Crystal  Symmetry  Case  Functional  Remark  Calculated minimum direct band gap [eV]  lab value
m-LaVO4  -  -  HSE06+D3  -  5.41  -
TlSe-type TlInSe2  -  -  HSE  -  1.24  smallest direct gap = 1.36 eV (TlSe type, single crystal, forbidden direct transition fit, optical absorption)
KIn(TeO3)2  Pnma, No. 62  -  PBE+D3  -  2.87  -
monoclinic NiWO4  -  -  r2SCANh  -  3.67  NiWO4 (P2/c): smallest direct gap = 3.0 eV (nanostructure, UV-Vis-NIR absorbance)
CsSmCdSe3  Cmcm, No. 63  structure from r2SCAN with the rVV10 vdW correction  r2SCANh  4f levels left out  3.17  band gap = 2.45 eV (single crystal, (001) face)
CsYTe3O8  R-3, No. 148  at the r2SCAN geometry  an optimally tuned hybrid with spin-orbit coupling  -  5.53  -
SrMg3SiN4  I41/a, No. 88  -  r2SCANh  -  4.22  -
Na2In2SiS6  Cc, No. 9  at the r2SCAN geometry  HSE  -  3.46  band gap = 3.27 eV (monoclinic)
NaCl-type YbTe  -  -  HSE06, corrected for spin-orbit coupling  -  1.16  -
half-Heusler HfCoSb  F-43m  -  r2SCAN+D4  -  2.06  -
spinel CdIn2S4  -  at the r2SCAN geometry  PBEsol-1/2  -  2.72  smallest direct gap = 2.62 eV (300 K, absorption)
Cs2Hg3I8  Cm, No. 8  -  rVV10  -  1.32  -
corundum-type Mg4Ta2O9  -  at the r2SCAN geometry  an optimally tuned hybrid with spin-orbit coupling  -  7.09  -
RbH2PO4  I-42d  -  r2SCANh  -  7.12  -
IrSe2  Pnma, No. 62  -  PBE+D3  -  0.49  -
Sm-211 (BaSm2CuO5)  -  -  DFT-LDA  4f levels left out  0.62  -